Computed values

compound	space group	system	expt.	method	remark	result
AgAuSb	#129	-	-	PET-OMat-S (machine-learned potential)	-	max. Γ phonon freq. (computed cell) 126.7 1/cm
Cu2InN	#63	-	-	GGA-PBE	-	N(E) within ~0.2 eV of EF 0.268 states/eV per atom
zinc-blende SiGe	F-43m	-2.25% biaxial strain in the (001) plane	Si0.5Ge0.5 (diamond-type random alloy, Fd-3m): highest zone-centre phonon = 490 cm⁻¹ (film, 300 K, Raman scattering)	GGA-PBE	without LO-TO splitting	highest-frequency Γ mode without LO–TO splitting 412 1/cm
t-O2Zr	-	[001] axis strained by +1%, remaining dimensions unchanged	O2Zr (tetragonal, P42/nmc): smallest direct gap = 5.87 eV (film, nanostructure, 5 nm layers in Al2O3 nanolaminate, Al2O3 absorption subtracted, optical transmission and reflection)	HSE06@PBE	-	computed Eg^dir 6.208 eV
W2Mo2S3Te5	Pm	+1.5% uniaxial strain along [100], other dimensions held	-	LDA	-	electron effective mass 0.64 m_e
Al2GaSb3	#156	-	-	PET-OMat-S (machine-learned potential)	-	G_Hill 28.86 GPa; Young's modulus (Voigt–Reuss–Hill average) 72.22 GPa; second-order elastic constant C11 91.92 GPa; second-order elastic constant C12 29.37 GPa; second-order elastic constant C13 23.85 GPa; second-order elastic constant C33 97.44 GPa
MgO6SrTi2	#107	-	-	r²SCAN	doubtful	harmonic average of the effective mass of holes over crystal directions 1.429 m_e
SSeZn2	#166	-	-	MACE-MPA-0 (machine-learned potential)	-	formation energy -0.46 eV per atom
OP2Si2	#36	-	-	GGA-PBE	-	harmonic average of the effective mass of holes over crystal directions 0.844 m_e
Ge4SSe4Sn	#12	+1% isotropic strain within the (001) plane	-	GGA-PBEsol	-	volume per atom 22.2 Å^3/atom
Co2Fe2NiPt	#99	-1.2% isotropic strain within the (001) plane	-	GGA-PBE	-	lattice strain perpendicular to the (001) planes 1.865 %
Si2GeSn	P3m1	-	-	LDA	-	cell length a 4.036 angstrom; c-axis length 13.34 angstrom; D_calc 4.368 g cm⁻³; mean nearest-neighbor separation 2.425 angstrom; minimum distance from Ge to its nearest neighbors 2.370 angstrom; distance from Ge to its farthest first-shell neighbor 2.628 angstrom
Mo2S3Se	#156	-3% isotropic strain within the (0001) plane	Mo2S3Se (alloy, P63/mmc): optical gap = 1.79 eV (1 layer, photoluminescence)	GFN1-xTB (tight binding)	doubtful: it relaxed to a cell whose proportions differ from the given one's by over 8%	computed band gap 1.22 eV
WMo3S8	Pmm2	-	-	r²SCAN+D3(BJ)	-	volume per atom 17.9 Å^3/atom
O4SiSn	#216	-	-	GGA-PBE	-	formation energy -1.94 eV per atom
GeO4Sn3	-	free-standing 2D crystal	-	HSE06@PBE	-	computed band gap 3.41 eV